ilmenite sodium bismuthate (R-3, No. 148) was studied in r2SCAN+rVV10, where its total magnetic moment per atom equals 0.0 Bohr magnetons per atom.
ScGe2 (scandium digermanide) (Cmcm, No. 63) was studied in r2SCAN meta-GGA, where its room-temperature resistivity equals 19 μΩ cm.
Within HSE06 hybrid DFT, LiMnTiO4 (C2/c) is found to have a computed band gap of 2.8 eV.
Within r2SCAN+rVV10, the (11-1) surface plane of La2SiO5 (lanthanum oxyorthosilicate) (C2/c, No. 15) is found to have a surface energy per unit area of 1.1 J m-2.
Within r2SCAN meta-GGA, the Ti-Ni-Ga compound TiNiGa (P-62m, No. 189) is found to have a middle principal plasma frequency normalised by the highest of 0.20, an α_sol (flat surface) of 43 %, a luminous transmittance in daylight (10 nm film) of 17 %, a plasmonic FOM (−Re ε/Im ε) at 633 nm of 0.00, an optical reflectivity at a wavelength of 633 nm of 59 % and a polarised reflectance contrast ΔR at 633 nm of 8 points.
MgSnAsP (I2_12_12_1, No. 24) was studied in r2SCAN+rVV10 with the gap of HSE06, with independent particles, where its n_max at 1550 nm equals 3.05.
Within r2SCAN+rVV10, from the optical spectrum, the Nd-Fe-Al compound NdFe2Al (Pmma, No. 51) is found to have a free-carrier plasma energy of 3.11 eV.
the Mg-Ag compound Mg4Ag3 (I4/mmm, No. 139) was studied in r2SCAN meta-GGA, where its cell volume per atom equals 19 A^3/atom.
Mg6Cu16Si7 (magnesium copper silicide) (Fm-3m, No. 225) was studied in DFT (PBEsol), where its bulk modulus B0 equals 123 GPa.
Ca2La3N4 (calcium lanthanum nitride) (C2/m, No. 12) was studied in optB86b-vdW (remark: the magnetic order is undecided), where its total magnetic moment per atom equals 0.1 Bohr magnetons per atom.
Within r2SCAN+rVV10, SiTeS (P2_1/c, No. 14) is found to have a computed Kane energy at the minimum direct band gap of 0.04 eV.
InSe2 (indium selenide) (C2/m, No. 12) was studied in r2SCAN with independent particles and HSE06's gap, at long wavelengths, where its long-wavelength birefringence in the independent-particle approximation equals 0.461 and its n(0) (IPA) equals 3.05.
Within r2SCAN+rVV10, AgCuCdSiTe4 (I-4) is found to have a decomposition energy ΔEd (compound minus competing phases) of 6 meV per atom.
Within r2SCAN+U, LiFeSi2O6 (C2/c) is found to have a cell volume per atom of 10 A^3/atom. In the lab, LiFeSi2O6 (C2/c) shows a volume of 10.42 Å³/atom (diffraction).
wurtzite-stannite copper zinc germanium sulfide (Pmn2_1, No. 31) was studied in r2SCAN+rVV10, where its total magnetic moment per atom equals 0.0 Bohr magnetons per atom.
Within r2SCAN+U with the gap of HSE06, with independent particles, Ni5ZrO4(BO3)2 (Pmc2_1, No. 26) is found to have a film extinction coefficient at 248 nm of 0.24 and an optical constant n of the film at a wavelength of 248 nm of 2.34.